Formula & Space group & System & Theory & Remark & Work function φ [eV] & observed \\
\hline
Pd & - & (1 1 1)-oriented surface, 6.7 Å film & r2SCAN meta-GGA & - & 5.20 & work function 5.55 eV ((111) face) \\
GeSi4C & Cm & (0 1 0)-oriented surface, 5.4 Å film & DFT-LDA & - & 5.12 & - \\
ZrTiN & Cmmm & (1 0 0)-oriented surface, 6.9 Å film & DFT (PBEsol) & - & 3.64 & - \\
RuB2 & - & thin (100)-oriented layer, about 7 Å thick & DFT (PBEsol) & - & 4.98 & - \\
IrIn2 & Fddd & (0 1 0)-oriented surface, 5.0 Å film & DFT (PBE) & - & 4.25 & - \\
rock-salt CdO & - & (1 1 0)-oriented surface, 10.1 Å film & DFT (PBE) & - & 4.95 & - \\
NbMo & I41/amd & (110) surface, 9.0 Å film & DFT (PBE) & - & 4.03 & - \\
Hf2MnCo & P4/mmm & (110) surface, 4.4 Å film & DFT (PBEsol) & doubtful & 4.01 & - \\